Calculated properties

Formula, Symmetry, System, experiment, Theory, Remark, Result
PdC, "P-1, triclinic", -, -, r²SCAN+rVV10, the magnetic order is undecided, net moment 0.03 μB per atom
CrNa₃F₄, "Pm-3m, cubic", -, -, r²SCAN+U, -, energy of formation -2.48 eV per atom
Hf₃Al₂N₅, "P6₃/mmc, hexagonal", -, -, r²SCAN, -, largest atomic moment 0.08 μB; magnetisation 0.05 T; size of the spin polarisation at Fermi level 2 %
In₇Si, "R3m, rhombohedral", -, -, r²SCAN, -, net moment 0.00 μB per atom
MoPtAg₂Te₆, "P3, trigonal", -, -, r²SCAN+rVV10, -, volume 25.8 Å³ per atom
Sc2GeS5, P21/c, -, -, r²SCAN+rVV10, -, energy of formation -1.49 eV per atom
BaAl₂O₆Te, "P1, triclinic", -, -, r²SCAN, -, density 4.15 g/cm³; energy above competing phases 101 meV/atom; cohesive energy 5.46 eV/atom
Mn₂Mg₃N₄, "C2/c, monoclinic", -, -, r²SCAN, -, density 4.16 g/cm³; energy above competing phases 159 meV/atom; cohesive energy 4.09 eV/atom
KSbTeSe (001), "P2₁/m, monoclinic", -, -, r²SCAN+rVV10, -, surface energy 0.18 J/m²
Ba₃Sb₂, "Pnma, orthorhombic", -, -, r²SCAN+rVV10, -, volume 43.3 Å³ per atom
Mn3WN4, I-42m, -, -, r²SCAN, -, largest atomic moment 3.67 μB; magnetisation 0.00 T; lead of parallel spins over the best other order -368.9 meV per magnetic atom
Mg3GaN3, P2/m, (001) surface, -, r²SCAN, -, ionization potential 4.11 eV
TiZrO₃, "P2₁2₁2₁, orthorhombic", -, -, r²SCAN+U, -, largest atomic moment 1.21 μB; magnetisation 0.10 T; lead of parallel spins over the best other order -6 meV per magnetic atom
Co₉LaSi₄, "I4/mcm, tetragonal", -, -, r²SCAN, -, shear modulus 78 GPa; Young's modulus 206 GPa
HfZnN₂, "Pna2₁, orthorhombic", -, -, r²SCAN, -, volume 13.4 Å³ per atom
Tl2Sb2TeSeS2, P-1, (201) surface, -, r²SCAN+rVV10, -, surface energy 0.26 J/m²
Cs2BaTiSe5, Pnma, (021) surface, -, r²SCAN+rVV10, -, surface energy 0.27 J/m²
Mn₃Se₂S, "P-6m2, hexagonal", -, -, r²SCAN+rVV10, -, largest atomic moment 4.32 μB; magnetisation 0.00 T; lead of parallel spins over the best other order -142 meV per magnetic atom
HoRuB2, Pnma, -, -, r²SCAN, -, energy of formation -0.69 eV per atom
Be₂Cu₃O₅, "P-4m2, tetragonal", -, -, r²SCAN+U, -, bulk modulus 188 GPa
GaBe₂Ni₄Mn, "P4/mmm, tetragonal", -, -, r²SCAN, -, largest atomic moment 3.60 μB; magnetisation 0.00 T; size of the spin polarisation at Fermi level 0.00 %; lead of parallel spins over the best other order -186 meV per magnetic atom
ZrMgLu₃N₅, "Cm, monoclinic", element: Mg, -, "r²SCAN, harmonic", -, "lowest optical phonon at Γ (negative if imaginary) by r2SCAN 122 cm⁻¹; highest phonon at Γ without the LO shift by r2SCAN 579 cm⁻¹; lowest phonon among the waves that double the cell (negative if imaginary) by r2SCAN 79 cm⁻¹; most imaginary phonon (negative, or 0 if there is none) by r2SCAN 0 cm⁻¹; top of the phonon spectrum by r2SCAN 638 cm⁻¹; mean phonon frequency by r2SCAN 318 cm⁻¹"
Au₄RbCs₃, "P6₃/mmc, hexagonal", -, -, HSE06, -, calculated least direct gap 3.10 eV; calculated band gap with spin-orbit coupling 3.00 eV
W₄Si₃, "I4/mcm, tetragonal", -, -, r²SCAN, -, calculated band gap 0.00 eV
AlGa₂Fe, "P4₂/mnm, tetragonal", -, -, r²SCAN, -, energy of formation -0.11 eV per atom
Fe₂SrSi₂, "I4/mmm, tetragonal", -, -, r²SCAN, -, calculated band gap 0.00 eV
CsI2Cl, R3m, -, -, r²SCAN, -, volume 43.3 Å³ per atom
SnAsTe, "P-3m1, trigonal", -, -, r²SCAN+rVV10, -, density 6.22 g/cm³; energy above competing phases 45 meV/atom; cohesive energy 3.15 eV/atom; states at Fermi level 0.05 per eV per atom
monoclinic MoMnSr₂O₆, -, -, "ordered moment = 4.17 μB (for Mn, 1.8 K, neutron powder diffraction)", r²SCAN, -, largest atomic moment 4.01 μB; magnetisation 0.00 T; lead of parallel spins over the best other order -36 meV per magnetic atom
FeCu₂F₆, "P2₁/c, monoclinic", -, -, r²SCAN+U, -, largest atomic moment 3.45 μB; magnetisation 0.00 T; lead of parallel spins over the best other order -15 meV per magnetic atom
CoTiH₃, "Cmcm, orthorhombic", -, -, r²SCAN, -, bulk modulus 151 GPa
HgNaAs, "F-43m, cubic", -, -, r²SCAN+rVV10, -, volume 23.2 Å³ per atom